DFT results

Formula; Symmetry; System; measured; Theory; Volume [A^3/atom]
YNbSe4; C2/c; +2% biaxial strain in the (010) plane; -; HSE06; 25.2
Cs2RbAlF6; Fm-3m; -; -; PBEsol; 18.2
delafossite YCuO2; R-3m; -1% uniaxial strain along [11-20]; -; r2SCAN+D3(BJ); 15.1
CaHg2Zn2Te5; R3m; -; -; r2SCAN+D3(BJ); 33.4
tetragonal Si7C; P-4m2, #115; -; -; GFN1-xTB (tight binding); 18.8
rhombohedral Cu2NiBa; R3m, #160; -; -; HSE06; 21.1
orthorhombic calcium sulfate; Cmcm, #63; -; volume 12.72 Å³/atom (diffraction); PET-OMAD-S (machine-learned potential); 13.9
YCo2P2; I4/mmm; -; -; HSE06; 13.6
cubic In4As3Bi; P-43m, #215; -; -; LDA; 29.3
tetragonal HgZnGe2Bi4; I-4, #82; -; -; HSE12s; 33.3
hexagonal HgLaMg2P3; P63/mmc, #194; -; -; PBEsol; 23.5
trigonal Al9CuTi2; P-3m1, #164; -; -; HSE06; 15.5
BaCdMgTe3; Cmcm; -; -; PBEsol; 31.2
orthorhombic AlZn2Cu; Pmm2, #25; -; -; PBEsol; 13.5
rhombohedral GeSi9; R3m, #160; -; -; PET-MAD-S 1.6 (machine-learned potential); 20.4
rhombohedral Al3GaTi2; R-3m, #166; -; -; PBEsol; 15.5